Simulation summary

With vdW-DF-cx, we obtain for PdBrCl (No. 166) (m/n superlattice, m = 4, n = 4) an E_form of -0.48 eV atom⁻¹. Calculations on Ru2ZnSn (No. 123) with optB88-vdW yield a mean density of states in a window of roughly ±0.4 eV centred on EF of 1.056 states/eV per atom. Calculations on wurtzite InSb with PET-MAD-S 1.6 (machine-learned potential) yield a volume per atom of 35.0 Å^3/atom. Measurements on InSb (F-43m) find a volume of 34.12 Å³/atom (diffraction). Calculations on a freestanding sheet of ordered In0.5Ga0.5S (180°-twisted bilayer, S-on-Ga stacking) with PET-MAD-S 1.6+D3(BJ) (machine-learned potential) yield an interlayer binding energy of the bilayer of 0.306 J/m2. With DFT (PBEsol), we obtain for ordered Rb0.25Na0.25Li0.5Se (No. 164) (m/n superlattice, m = 2, n = 2) an E_form of -0.72 eV atom⁻¹. With PBE+D3(BJ), we obtain for a freestanding sheet of AuInSe2 (180°-twisted bilayer, Au-on-In stacking) a unit-cell parameter a of 4.326 angstrom, a ⟨dNN⟩ of 2.581 angstrom, a vertical height h between the lowest and highest atoms of 10.27 angstrom and a center-to-center interlayer distance of 6.580 angstrom. With HSE06 hybrid DFT, we obtain for a freestanding sheet of MoS2 an electron affinity χ of 4.01 eV. With PBE+D3(BJ), we obtain for a freestanding sheet of PtO2 (bilayer, 180° twist, O above subsurface O) an electron affinity χ of 5.47 eV. Calculations on a freestanding sheet of WSTe (two monolayers in the same orientation, sulfur above tungsten) with r2SCAN meta-GGA (remark: doubtful) yield an electron affinity χ of 3.00 eV. With DFT (PBEsol), we obtain for TiVCo4Sn2 (No. 129) (m/n superlattice, m = 2, n = 2) a ρ of 8.930 g/cm³, a ⟨dNN⟩ of 2.580 angstrom, a unit-cell parameter a of 4.222 angstrom, a lattice parameter c of 11.94 angstrom, an average distance between Ti and its 8 nearest neighbours of 2.595 angstrom and an average distance between V and its 8 nearest neighbours of 2.575 angstrom. With HSE06@PBE, we obtain for a freestanding sheet of BiSbTe3 (remark: doubtful) an electron affinity χ of 4.06 eV. Calculations on a freestanding sheet of Ge2Sb2S5 (bilayer, 180° twist, S above subsurface S) with r2SCAN+rVV10 yield an interlayer binding energy of the bilayer of 0.296 J/m2. Calculations on a freestanding sheet of GeBi2Te4 (bilayer, parallel stacking, Te above subsurface Te) with rev-vdW-DF2 yield a unit-cell parameter a of 4.343 angstrom, a ⟨dNN⟩ of 3.042 angstrom, a vertical height h between the lowest and highest atoms of 24.95 angstrom and a center-to-center interlayer distance of 13.90 angstrom. With r2SCAN meta-GGA, we obtain for CoNiSi4 (No. 166) a mean density of states in a window of roughly ±0.4 eV centred on EF of 0.168 states/eV per atom. With DFT-LDA, we obtain for MoTeSe (R3m) (remark: doubtful: it includes the strain energy of another functional's geometry) an E_form of -0.47 eV atom⁻¹. With SCAN, we obtain for NiAs-type MoN (P63/mmc) (remark: doubtful: it includes the strain energy of another functional's geometry) an E_form of -0.47 eV atom⁻¹. Experimentally, MoN (phase not stated) has a formation enthalpy of -70 kJ/mol. With HSE03, we obtain for Li2AgBi (F-43m) a calculated band gap Eg of 0.00 eV. Calculations on a sheet of CrSe2 (two layers, turned 180°, Se over Se) with DFT-LDA yield a magnetic moment of 0.71 μB/atom. Calculations on HfCoNi (No. 74) (m/n superlattice, m = 1, n = 1) with optB88-vdW yield a calculated band gap Eg of 0.00 eV. With DFT (PBEsol), we obtain for TaPbS2 (No. 194) a volume per atom of 21.2 Å^3/atom. Calculations on ZrWGe2Si2 (Amm2) with r2SCAN+SOC yield a mean density of states in a window of roughly ±0.4 eV centred on EF of 0.325 states/eV per atom. With DFT (PBEsol), we obtain for In2AlGaO6 (P-3m1) (2 + 2 superlattice) an E_form of -2.10 eV atom⁻¹. Calculations on a sheet of PtSe2 (two layers, turned 180°, Se over a deeper Se) with PBE+D3(BJ) yield a calculated Eg (direct) of 1.062 eV. Calculations on Cs2CdPbF6 (No. 166) (m/n superlattice, m = 2, n = 2) with PW91 (remark: doubtful: it includes the strain energy of another functional's geometry) yield an E_form of -2.49 eV atom⁻¹.